First-principles data

Fe$_4$O$_5$ (Cmcm) by HSE06+D3 (remark: D3 may have made this false) → volume per atom 9.7 Å^3/atom; vs measured: volume = 9.94 Å³/atom (diffraction)
BaTe$_4$O$_9$ (C2/c) by r2SCANh → volume per atom 17.0 Å^3/atom; vs measured: volume = 16.88 Å³/atom (293 K, diffraction)